Computed values

crystal  symmetry  case  measured  theory  remark  formation energy [eV/atom]
trigonal Al$_{3}$P$_{2}$As  No. 164  -  -  PET-OMAD-S (machine-learned potential)  -  -0.33
SrLaAuSi3  Amm2  -  -  rSCAN  doubtful: it includes the strain energy of another functional's geometry  -0.70
monoclinic Cr$_{3}$Se$_{4}$  No. 12  FM  -  GGA-PBEsol  -  -0.45
tetragonal Th$_{2}$Ge  No. 140  -  -  r2SCAN+SOC  -  -0.65
rhombohedral B$_{6}$Sb  No. 166  -  -  PET-MAD-S 1.6+D3(BJ) (machine-learned potential)  -  -0.03
rhombohedral YLuO$_{3}$  No. 167  -  -  GGA-PBEsol  -  -3.59
GaCu2InO4  P-3m1  -  -  MACE-MPA-0 (machine-learned potential)  -  -1.33
ScSbTe3  Cc  -  -  GGA-PBE  -  -0.52
hexagonal CdGeSe$_{2}$  No. 187  -  -  rVV10  -  -0.17
tetragonal ordered Ge$_{0.75}$Sn$_{0.25}$  No. 115  -  -  PET-OMAD-S (machine-learned potential)  -  0.04
Zr2SnGeO8  Cmm2  -  -  MACE-MPA-0 (machine-learned potential)  -  -2.57
trigonal Ga$_{2}$Ge$_{2}$Se$_{2}$S$_{3}$  No. 156  -  -  PET-OMat-S (machine-learned potential)  doubtful: it includes the strain energy of another functional's geometry  -0.34
Mn6InGaC2  P4/mmm  -  -  WC  doubtful: it includes the strain energy of another functional's geometry  -0.10
tetragonal SnWO$_{5}$  No. 107  -  -  revPBE  -  -1.50
monoclinic Sr$_{2}$ScTaO$_{6}$  No. 12  -  -  SCAN  doubtful: it includes the strain energy of another functional's geometry  -3.55
diaspore (AlHO2)  Pnma  -  formation enthalpy -1000 kJ/mol (evaluated fit to measured solubilities and phase equilibria)  GGA-PBEsol  doubtful: it includes the strain energy of another functional's geometry  -2.37
monoclinic Cs$_{4}$K$_{2}$Mn$_{2}$O$_{7}$  No. 14  -  -  PBE+U  -  -1.72
tetragonal TiWAl$_{2}$  No. 123  -  -  r2SCAN+rVV10  -  -0.17
cubic ZrS$_{2}$O$_{6}$  No. 205  -  -  GGA-PBE  -  -1.88
NiAs-type CoS  P63/mmc  -  formation enthalpy -82.8 kJ/mol, or -0.429 eV/atom  rSCAN  doubtful: it includes the strain energy of another functional's geometry  -0.31
tetragonal Fe$_{5}$Co$_{4}$Pt  No. 123  -  -  MS2  doubtful: it includes the strain energy of another functional's geometry  -0.20
trigonal ordered Hg$_{0.25}$Zn$_{0.75}$S$_{0.5}$Te$_{0.5}$  No. 156  -  -  PET-OMat-S (machine-learned potential)  -  -0.44
cubic K$_{2}$NiF$_{6}$  No. 225  -  formation enthalpy -1963 kJ/mol (at 298 K, by solution calorimetry)  r²SCAN  doubtful: it includes the strain energy of another functional's geometry  -2.46
willemite-II Si$_{3}$N$_{4}$  -  -  Si3N4 (P63): formation enthalpy -828 kJ/mol, or -1.226 eV/atom (powder, 298.15 K, fluorine combustion calorimetry)  DFT-LDA  doubtful: it includes the strain energy of another functional's geometry  -1.40